HSE06@PBE predicts that Ag₃Li₃I₅Br in No. 156 has a computed smallest direct gap of 2.695 eV.

PET-MAD-S 1.6 (machine-learned potential) gives InLiC₁₂ in No. 191 an average volume per atom of 11.3 Å3/atom.

DFT-PBE predicts that bcc Al (remark: doubtful: the cell is unstable against strain in DFT) has an elastic modulus C11 of 47.59 GPa, an elastic modulus C12 of 82.00 GPa and an elastic modulus C44 of 36.96 GPa.

DFT-PBE gives ordered CoGe₀.₅Si₀.₅ in No. 4 (-1.5% strain along [001], no Poisson relaxation) an average nearest-neighbor distance ⟨dNN⟩ of 2.327 angstrom, a minimum distance from Co to its nearest neighbors of 2.281 angstrom and a maximum distance from Co to its first-shell neighbors of 2.862 angstrom.

DFT (LDA) gives CoRuMn₂Ge₂ in No. 187 a DOS near EF (about ±0.2 eV) of 0.742 states/eV per atom, a spin polarization near the Fermi level of 1.14 % and a largest atomic spin magnetic moment of 2.314 μB.

PET-OMAD-S (machine-learned potential) predicts that CuO in P42/mmc (on the lattice of AgO) (remark: without LO-TO splitting) has a top zone-centre optical mode of 336 cm^-1. When unstrained CuO (monoclinic (tenorite), C2/c) is measured, the highest zone-centre phonon is 625 cm⁻¹ (powder, 300 K, Raman spectroscopy).

DFT-PBE gives GeZn₂O₃ in No. 5 a CBM effective mass of 0.81 m_0.

DFT-PBEsol predicts that rutile HfO₂ in No. 136 has a Hill-averaged shear modulus GH of 106.6 GPa, a Hill-averaged Young's modulus of 276.9 GPa and a structural energy difference relative to the Pca21 form of 35.02 meV atom⁻¹. In the lab, HfO2 (P21/c) shows a shear modulus of 109.2 GPa (powder, sonic resonance at room temperature). In the lab, HfO2 (monoclinic, P21/c) shows a Young's modulus of 240 GPa (298 K).

DFT-PBEsol predicts that GaBiN₂ in No. 156 has a density ρ of 8.094 g/cm3, an average nearest-neighbor distance ⟨dNN⟩ of 2.055 angstrom, a length of lattice vector a of 3.333 angstrom, a c-axis length of 6.542 angstrom and an average of the 4 shortest interatomic distances from the Bi site of 2.424 angstrom.

AM05 gives V3Mn3Sn2 in Pm (at 5 GPa) a computed band gap Eg of 0.00 eV.

PET-OMat-S (machine-learned potential) predicts that ZnCuLa in No. 44 has a B0 of 54 GPa.

PET-MAD-S 1.6 (machine-learned potential) predicts that CuYLaS₄ in No. 107 (remark: without LO-TO splitting) has a top zone-centre optical mode of 396 cm^-1.

PET-OMAD-S (machine-learned potential) gives PtCu3 in Pm-3m (remark: without LO-TO splitting) a top zone-centre optical mode of 234 cm^-1.

SCAN gives AlNbTiC in No. 186 (remark: doubtful: it includes the strain energy of another functional's geometry) a configurational energy (P3̄m1 ordering taken as zero) of -23.37 meV atom⁻¹.

MACE-MPA-0 (machine-learned potential) gives CuAl2-type Mo₂B (+2% (001) biaxial strain, out-of-plane dimension fixed) a total energy per atom referenced to zero strain of 20.74 meV atom⁻¹ and a mean biaxial stress (tension positive) of 12.81 GPa.

PBE+D3(BJ) predicts that Cd3Pb3Se2Te4 in P3m1 (remark: doubtful: it includes the strain energy of another functional's geometry) has a ΔEf of -0.32 eV per atom.